monoclinic AsCo4P3Te4 (Cm) was studied in r2SCAN meta-GGA, where its volume per atom equals 17 A^3/atom. Within r2SCAN meta-GGA, tetragonal ordered Hg0.2Mg0.8O (I4/mmm) is found to have a volume per atom of 11 A^3/atom. trigonal Ge2SbScTe5 (P3m1) was studied in r2SCAN+rVV10, where its volume per atom equals 29 A^3/atom. Within SevenNet-l3i5 (machine-learned potential), orthorhombic PdSiTe (Pca2_1) ((100) plane strained biaxially by +2%) is found to have a volume per atom of 21 A^3/atom. Within DFT-LDA, orthorhombic Al3LaPd2RhY2 (Amm2) is found to have a volume per atom of 19 A^3/atom. Within r2SCAN meta-GGA, rhombohedral SnTiO3 (tin titanium oxide) (R-3c) is found to have a volume per atom of 12 A^3/atom. IrBiS (P213) was studied in HSE06 hybrid DFT, where its volume per atom equals 19 A^3/atom. Experiment gives PdSn (Pnma) a volume of 18.74 Å³/atom (diffraction). Within r2SCAN meta-GGA, orthorhombic PdSn is found to have a volume per atom of 19 A^3/atom. Experiment gives unstrained SrBi2O6 (P-31m) a volume of 15.77 Å³/atom (diffraction). Within DFT (PBEsol), trigonal SrBi2O6 (strontium bismuth oxide) (P-31m) ([11-20] axis strained uniaxially by +2%) is found to have a volume per atom of 16 A^3/atom. Measurements on unstrained Cu2ZnSiS4 (Pmn21) find a volume of 18.26 Å³/atom (296 K, diffraction). wurtzite-kesterite CZSiS ([100] axis strained uniaxially by -1%) was studied in DFT (PBEsol), where its volume per atom equals 18 A^3/atom. NaAu2PO4 (I-42m) was studied in r2SCAN meta-GGA, where its volume per atom equals 14 A^3/atom. Within r2SCAN meta-GGA, tetragonal IrRh6In intermetallic (P4/mmm) ([001] axis strained uniaxially by +1.5%) is found to have a volume per atom of 15 A^3/atom. rhombohedral Ag3SSe3Ta (R3m) was studied in DFT (PBEsol), where its volume per atom equals 28 A^3/atom. Experimentally, MgGeO3 (C2/c) has a volume of 10.88 Å³/atom (293 K, diffraction). post-perovskite magnesium metagermanate (Cmcm) was studied in DFT (PBEsol), where its volume per atom equals 9 A^3/atom. AgZnSeH (R-3m) was studied in DFT-LDA, where its volume per atom equals 15 A^3/atom. triclinic C6H5BrN2 (P-1) (at 1 gigapascals) was studied in r2SCAN+D3(BJ), where its volume per atom equals 11 A^3/atom. monoclinic Zr4FeNiBi2 intermetallic (Pm) was studied in DFT (PBEsol), where its volume per atom equals 20 A^3/atom. Within MACE-MPA-0 (machine-learned potential), orthorhombic AgScInAl intermetallic (Pmmm) ([010] axis strained uniaxially by -1.5%) is found to have a volume per atom of 20 A^3/atom. triclinic C26H26F2N2S3 (P-1) was studied in rVV10, where its volume per atom equals 10 A^3/atom. Within DFT (PBEsol), rhombohedral Hg2Mg3S4Se (R3m) is found to have a volume per atom of 24 A^3/atom. Within rVV10, C2As2O6S2 (C2/c) (at 6 GPa) is found to have a volume per atom of 13 A^3/atom. tetragonal AsF5Fr2O (I4mm) (at 6 gigapascals) was studied in HSE06 hybrid DFT, where its volume per atom equals 18 A^3/atom. Experimentally, P (Cmce) has a volume of 19.03 Å³/atom (293 K, diffraction). Within r2SCAN+D4, P (R-3m) (started as C2/m) is found to have a volume per atom of 18 A^3/atom. Within r2SCAN meta-GGA, cubic TiNi4Ag intermetallic (F-43m) (at 10 gigapascals) is found to have a volume per atom of 12 A^3/atom.